- Co₃Mn (space group R-3m, rhombohedral): MEAM (force field) lowest optical phonon at the zone centre (negative if imaginary) 22.91 cm⁻¹
- ordered MoSe₁.₅Te₀.₅ (space group P3m1, trigonal), -1.6% (0001) biaxial strain: PET-MAD-S 1.6+D3(BJ) (machine-learned potential) volume 21.3 Å³/atom
- N₃Nb₂Ta (space group P-6m2, hexagonal), under biaxial strain of +3% in the (0001) plane, other dimensions fixed: PBEsol theoretical band gap 0.00 eV
- tantalum digermanide (TaGe₂) (space group I4/mmm, tetragonal), ε = +3% along [100], all other strain components zero: rev-vdW-DF2 theoretical band gap 0.00 eV; vs measured: unstrained TaGe2 (phase not stated): band gap = 0 eV (metallic, no gap)
- O₆SnSr₂Ti (space group I4/m, tetragonal): PBEsol (remark: doubtful: it includes the strain energy of another functional's geometry) formation energy -2.77 eV/atom
- AuIn₃ (space group C2/m, monoclinic): LDA (remark: doubtful) mean Fermi velocity 9.494 10⁵ m/s
- CsCl-type RuTi: PBE formation energy -0.75 eV/atom; vs measured: formation enthalpy = -154 kJ/mol (calorimetry)
- GePbCSn (space group Pmm2): PET-MAD-S 1.6 (machine-learned potential) (remark: doubtful: it relaxed to a cell whose proportions differ from the given one's by over 8%) bulk modulus 66 GPa
- Pb₂S₂SeZn (space group P3m1, trigonal): PBEsol (remark: without LO-TO splitting) highest zone-center phonon frequency 241 cm-1
- NbO₅Ta (space group C2/m, monoclinic), -1% axial strain in the [010] direction: PET-OMat-S (machine-learned potential) volume 14.2 Å³/atom
- stannous chloride (SnCl₂), 2D slab: PBE electron affinity 4.39 eV
- SnSi4C5 (space group I-4m2), +0.75% biaxial strain in the (100) plane: PBE (remark: doubtful) hole mass (harmonic mean over directions) 0.535 m_e
- niobium oxytrichloride (NbOCl₃) (space group P4₂/mnm, tetragonal), pressure: 4.5 GPa: rev-vdW-DF2 volume 19.5 Å³/atom; vs measured: NbOCl3 (P42/mnm) at ambient pressure: volume = 23.40 Å³/atom (diffraction)
- Fe₆GaSn (space group P-6m2, hexagonal), pressure: 7.5 GPa: PBEsol net magnetic moment 1.61 μB/atom
- MoFeNi2 (space group Pmmm), +2% biaxial strain in the (001) plane: PBEsol volume 12.0 Å³/atom
- ordered Ge₁.₅Si₁.₅N₄ (space group C2, monoclinic), under biaxial strain of +2.4% in the (010) plane, other dimensions fixed: PBE (remark: doubtful) hole mass (harmonic mean over directions) 1.422 m_e, energy relative to the unstrained cell 17.62 meV/atom
- Ca2ZrSnO6 (space group P4/mmm): LDA (VWN) (remark: doubtful) hole mass (harmonic mean over directions) 1.386 m_e
- lanthanum copper oxyselenide (LaCuOSe) (space group P4/nmm, tetragonal): AM05 theoretical smallest direct gap 1.677 eV; vs measured: band gap = 2.8 eV (ZrCuSiAs type)
- sudburyite (PdSb) (space group P63/mmc), at 2 GPa: PBEsol volume 19.8 Å³/atom; vs measured: PdSb (P63/mmc) at ambient pressure: volume = 20.10 Å³/atom (diffraction)
- rhombohedral antimony (space group R-3m, rhombohedral), under biaxial strain of -1.5% in the (0001) plane, other dimensions fixed: PBEsol mean distance to the nearest neighbour 2.913 Å, shortest distance from Sb to its first shell of neighbours 2.913 Å, longest distance from Sb to its first shell of neighbours 3.251 Å
- Bi2InGaO6 (space group R3): PBEsol formation energy -1.43 eV/atom
- SrSnNbTiO6 (space group F-43m), +1.5% biaxial strain in the (001) plane, other dimensions held: PBE density of states within about 0.2 eV of the Fermi level 0.283 states/eV per atom, energy relative to the unstrained cell 6.567 meV/atom, mean in-plane stress, positive in tension 5.598 GPa
- antimony sulfide (Sb₂S₃) (space group R-3m, rhombohedral): rev-vdW-DF2 shear modulus (Hill average) 26.58 GPa, Young's modulus (Hill average) 65.52 GPa, elastic constant C11 99.77 GPa, elastic constant C12 27.68 GPa, elastic constant C13 23.71 GPa
- C₅NSc₆ (space group C2/m, monoclinic): PET-OMat-S (machine-learned potential) shear modulus (Hill average) 62.01 GPa, Young's modulus (Hill average) 166.0 GPa
- ordered CuIn₀.₅Ga₀.₅O₂ (space group P-3m1, trigonal): r2SCAN mean electron effective mass 0.48 m_e
- ordered W₀.₅Mo₀.₅N (space group P-3m1, trigonal), +1% axial strain in the [0001] direction: PBEsol mean transverse strain -0.280 %
- Cu₂HfO₄V (space group P4/mmm, tetragonal): PET-OMat-S (machine-learned potential) elastic constant C44 18.15 GPa, Poisson's ratio (Hill average) 0.401, longitudinal speed of sound in a polycrystal 5.414 km/s, transverse speed of sound in a polycrystal 2.204 km/s, elastic Debye temperature 338.0 K
- ordered NbS₀.₅Se₁.₅ (space group P-3m1, trigonal), at the lattice parameters of Mo₂SSe₃: PBE+D3(BJ) (remark: doubtful) density of states within about 0.4 eV of the Fermi level 0.740 states/eV per atom
- AsBiF₁₂Li₂ (space group P-1, triclinic), +1.6% (001) biaxial strain: B3LYP theoretical band gap 4.97 eV
- HfLaNO₂ (space group Pmma, orthorhombic), pressure: 3 GPa: PBE0@PBE theoretical band gap 3.19 eV; vs measured: HfLaNO2 (Pnma) at ambient pressure: band gap = 3.35 eV
- Cd₂Hg₅Se₇ (space group R3m, rhombohedral): PET-MAD-S 1.6 (machine-learned potential) shear modulus (Hill average) 13.10 GPa, Young's modulus (Hill average) 35.94 GPa, elastic constant C11 69.57 GPa, elastic constant C12 38.04 GPa, elastic constant C13 32.99 GPa, elastic constant C33 73.07 GPa
- zinc-blende AlP (space group F-43m), -1% biaxial strain in the (110) plane: PBEsol volume 20.2 Å³/atom